Simulation summary

crystal & symmetry & system & experimental value & functional & remark & computed band gap [eV] \\
\hline
CoTeMoO6 & P21212 & - & - & r2SCANh & not the ground state & 2.78 \\
InHgAsSe & No. 160 & - & - & HSE06 & - & 0.22 \\
Ga2B2P3Sb & No. 160 & - & - & TPSSh & - & 1.20 \\
Ti2SiCrC4 & No. 156 & lattice fixed to that of Ti2SiMoC4 & - & OFR2 & - & 0.00 \\
ZrY4N5 & No. 87 & - & - & LDA & - & 0.00 \\
Bi3SbS3 & P21/m & - & - & ωB97X & - & 4.74 \\
LiH3N3C3Se3Cl & No. 160 & 4 GPa & - & B3LYP & - & 1.99 \\
α-nitrogen & No. 205 & sheared by +2.25% between the [001] and [110] axes & N2 (Pa-3): optical gap 8.5 eV (film, 6 K, VUV absorption) & HSE06+D3(BJ) & - & 9.41 \\
Fe6CoPt2Ni & P4mm & at 2.5 GPa & - & PBEsol & - & 0.00 \\
GaCrSe3 & No. 11 & non-spin-polarized & - & HSE06 & - & 0.00 \\
GaBiSn2Se2S3 & No. 8 & - & - & HSE06 & - & 1.00 \\
Pb4AlCu3Ca2 & No. 115 & - & - & TM & - & 0.00 \\
C10H10Ru & No. 62 & sheared by +4.5% between the [100] and [001] axes & - & optB88-vdW & - & 3.45 \\
PdMn2Cr & No. 225 & lattice fixed to that of CrMn2Ni & - & PBEsol & doubtful & 0.00 \\
Ga4AuSb & No. 166 & - & - & optB88-vdW & - & 0.00 \\
Al2CrTa3C2 & No. 156 & (0001) biaxial strain, ε∥ = +3%, ε⊥ = 0 & - & SOGGA & - & 0.00 \\
NiAuAgSn2 & P3m1 & - & - & OFR2 & - & 0.00 \\
TaHf2S5Te & No. 156 & ε_biax = +1.6% in the (0001) plane & - & HSE06+D3(BJ) & - & 0.00 \\
RbLiMoO4 (rubidium lithium molybdate) & No. 159 & lattice fixed to that of RbLiCrO4 & - & HSE06 & - & 6.21 \\
C3H20N4S10 & No. 42 & - & - & HSE06+D3(BJ) & - & 2.44 \\
Xe (xenon) & No. 194 & - & Xe (solid, Fm-3m): band gap 9.3 eV (55 K) & RS-DDH & - & 9.88 \\
In3Ga4AlP8 & Pm & - & - & mBJ & - & 1.78 \\
NiCsO2 & No. 63 & ↑↓↑↓ spin stacking of (001) planes & - & r2SCAN & - & 0.00 \\
ZrHf5C2P2 & No. 38 & ε_biax = -1.5% in the (100) plane & - & r2SCAN-L & - & 0.00 \\
In & R-3m & - & In (I4/mmm): band gap 0 eV (a metal, no gap) & r2SCAN+SOC & - & 0.00 \\
C4N5Se3 & P-1 & -1% biaxial strain in the (001) plane & - & HSE03 & - & 0.00 \\
CuNbO3 & P21/c & -2% biaxial strain in the (001) plane & unstrained CuNbO3 (C2/m): band gap 2.0 eV (approximate value) & HSE06 & - & 1.76 \\
Ti2FePt9 & P4/mmm & - & - & HSE06 & not the ground state & 0.00 \\
Cd2PCl & No. 160 & - & - & r2SCAN & - & 0.00 \\
Ca4H6BrCl & No. 12 & uniaxially strained by -1.5% along [010] & - & B3PW91 & - & 3.02 \\
Sc4C3P & R-3m & - & - & TM & - & 0.00 \\
Hg2PoTe & No. 123 & uniaxially strained by +3% along [110] & - & HSE06 & - & 0.00 \\